Computed values

With PBE+D3(BJ), we obtain for hexagonal WReS<sub>2</sub>Se<sub>2</sub> (P-6m2) a ΔH<sub>f</sub> of -0.46 eV per atom. Calculations on cubic ordered Sn<sub>0.125</sub>Si<sub>0.875</sub> (P-43m) (under biaxial strain of -1% in the (001) plane) with PBE yield a ρ of 3.000 g/cc, a mean nearest-neighbor separation of 2.402 Å, a minimum distance from Sn to its nearest neighbors of 2.537 Å, a longest Sn–X distance (X = first-shell neighbor) of 2.537 Å and a lattice strain perpendicular to the (001) planes of 0.764 %. Experiment gives InTe (I4/mcm) a bulk modulus of 28.7 GPa (high-pressure diffraction). With PBE+D3(BJ), we obtain for InTe (P63/mmc) a bulk modulus B<sub>0</sub> of 45 GPa. With PBE+D3(BJ), we obtain for Cd2Zr2P3Cl3 (C2/m) (+2% uniaxial strain along [001]) an atomic volume of 22.5 Å^3/atom. With SevenNet-l3i5 (machine-learned potential), we obtain for tetragonal yttrium lead niobium oxide (YPb<sub>2</sub>NbO<sub>6</sub>) (P4/mmm) (remark: without LO-TO splitting) a highest optical phonon frequency at Γ of 763 cm⁻¹. Calculations on an atomically thin sheet of niobium tungsten rhenium sulfide (NbWReS<sub>6</sub>) (uniaxial strain of +1% in the sheet plane, transverse to the shortest primitive vector) with LDA (VWN) yield a calculated min. direct gap of 1.347 eV. Calculations on orthorhombic zirconium tantalum silicide (ZrTa<sub>2</sub>Si<sub>6</sub>) (C222) (under biaxial strain of -2.4% in the (010) plane) with r2SCAN yield a longest Zr–X distance (X = first-shell neighbor) of 2.902 Å and a lattice strain perpendicular to the (010) planes of 0.906 %. Calculations on monoclinic AuCu<sub>3</sub>Sn<sub>4</sub> intermetallic (P2/m) (at p = 3 GPa) with SCAN yield an electronic density of states near the Fermi level (within about 0.2 eV) of 0.309 states/eV per atom. Calculations on trigonal CSi<sub>2</sub> (P-3m1) with SCAN yield an electronic density of states near the Fermi level (within about 0.2 eV) of 0.198 states/eV per atom. Calculations on a sheet of Al2TeSe with r2SCAN yield a CBM effective mass of 0.43 mₑ. Calculations on TaWAs2 (Pmm2) with PBEsol yield an atomic volume of 16.5 Å^3/atom. In experiments on WMoS2Se2 (alloy, P63/mmc), the optical gap is 1.74 eV (nanostructure, UV-Vis absorbance). With GFN1-xTB (tight binding), we obtain for WMoS2Se2 (P-6m2) (-4.5% biaxial strain in the (0001) plane, other dimensions held) a calculated min. direct gap of 1.429 eV. With PBEsol, we obtain for rhombohedral HgB<sub>2</sub>TiO<sub>6</sub> (R-3) (ε<sub>biax</sub> = +1.5% in the (0001) plane, all other strains zero) a mean nearest-neighbor separation of 1.549 Å, a minimum distance from B to its nearest neighbors of 1.386 Å and a longest B–X distance (X = first-shell neighbor) of 1.386 Å. With PBEsol, we obtain for cubic RuCo intermetallic (Pm-3m) a total magnetic moment per atom of 0.78 μ_B/atom. With MACE-MPA-0 (machine-learned potential), we obtain for hexagonal Pd<sub>3</sub>Au<sub>3</sub>Sn<sub>2</sub> intermetallic (P-6m2) an atomic volume of 18.0 Å^3/atom. With SevenNet-0 (machine-learned potential), we obtain for monoclinic cobalt palladium nickel germanide (Co<sub>2</sub>Pd<sub>3</sub>Ni<sub>3</sub>Ge<sub>8</sub>) (Pm) (ε<sub>biax</sub> = +1.6% in the (100) plane, all other strains zero) a strain-induced change in total energy of 5.703 meV/atom and a mean in-plane normal stress in the tension-positive convention of 3.745 GPa. With PBE, we obtain for hexagonal Ni<sub>3</sub>CuIn<sub>2</sub> intermetallic (P-6m2) a unit-cell parameter a of 4.340 Å, a c-axis lattice parameter of 5.309 Å, a ρ of 8.998 g/cc and a mean nearest-neighbor separation of 2.549 Å. Calculations on orthorhombic yttrium aluminum oxide (YAlO<sub>3</sub>) (Pnma) with r2SCAN yield a calculated VBM–CBM gap of 6.40 eV. Calculations on cubic KLaHfPbO<sub>6</sub> (F-43m) with PBE yield a calculated VBM–CBM gap of 2.73 eV. With PBE+U, we obtain for Ca3Fe2Ge4O14 (P321) a unit-cell parameter a of 8.289 Å and a c-axis lattice parameter of 4.920 Å. Calculations on rhombohedral strontium magnesium sulfide (SrMgS<sub>2</sub>) (R-3m) with HSE06@PBE yield a calculated VBM–CBM gap of 3.71 eV. Calculations on orthorhombic Ti<sub>2</sub>V<sub>2</sub>Si<sub>3</sub>Pd (Pmmm) with r2SCAN yield an electronic density of states near the Fermi level (within about 0.2 eV) of 0.658 states/eV per atom. With LDA, we obtain for tetragonal zinc tin oxide (ZnSnO<sub>2</sub>) (P4mm) a calculated min. direct gap of 1.770 eV. Calculations on cubic ordered Cd<sub>0.5</sub>Zn<sub>0.5</sub>Ga<sub>2</sub>O<sub>4</sub> (F-43m) (+2.4% strain applied along the [110] axis) with MACE-MPA-0+D3(BJ) (machine-learned potential) yield a strain-induced change in total energy of 3.232 meV/atom and a uniaxial stress (tension positive) of 3.857 GPa.